Calculated properties

Formula  Symmetry  Case  Method  Remark  Theoretical Eg^dir [eV]  measured
Al1 As2 B1  -  (112̄0)-oriented film, film thickness ~9 Å, {110}-oriented with respect to the parent cubic axes, P in place of the outermost As  LAK  -  1.199  -
(0 1 0) monoclinic Ge3 Se2 Sn2 Te3 surface  Cm, monoclinic  d_slab = 8.3 Å  HSE06  -  1.054  -
Pb2TeS  R-3m  (11-20) surface, 10.9 Å film  HSE06  -  0.780  -
scheelite-type YAsO4  I41/a  (001) surface, 8.4 Å film  PBEsol  -  3.722  -
trigonal Ge2 Sc2 Se5  P3̄m1, trigonal  -  HSE06  -  1.202  -
trigonal Pt1 S1 Se1  P3m1, trigonal  two-dimensional crystal, 3-layer  PBEsol  doubtful: the gap is so narrow that the bands may be crossed or inverted  0.724  -
monoclinic Ge1 S2 Se2 Sn1  Pm, monoclinic  -  HSE06@PBE  -  0.960  -
HfO₂ (hafnium dioxide)  -  (001)-oriented film, roughly 8 Å in thickness, outermost Hf sites occupied by Ta  LDA  -  0.786  -
24H-cadmium(II) iodide  P3m1, trigonal  two-dimensional crystal, 3-layer  PBE0@PBE  -  4.142  CdI2 (P63mc): smallest direct gap = 3.8 eV (at an unstated temperature, by optical reflectivity, on a single crystal)
(1 0 0) tetragonal Cd5 S2 Se2 Te1 surface  I4̄m2, tetragonal  d_slab = 8.6 Å  PBEsol  -  1.145  -
Al2TeSe  R3m  sheet, 1 layer  PBE+D3(BJ)  -  1.916  -
ZnCdTe2  I-42d  -  PBE  -  0.989  -
CaMg2Sb2  P-3m1  -  HSE06  -  2.112  -
boron subarsenide (B₆As)  -  (101̄1) face, d_slab = 9.7 Å  r2SCAN  -  0.400  B6As (R-3m): smallest direct gap = 3.46 eV (film, room-temperature spectroscopic ellipsometry)
InGaSeTe  R3m  sheet, 3 layers  LDA  doubtful: the gap is so narrow that the bands may be crossed or inverted  0.081  -
orthorhombic SrZnO₂ (strontium zincate)  Pnma, orthorhombic  (0 0 1) face, d_slab = 16.9 Å  HSE06@PBE  -  3.720  SrZnO2 (Pnma): band gap = 3.95 eV (nanostructure, optical absorption edge)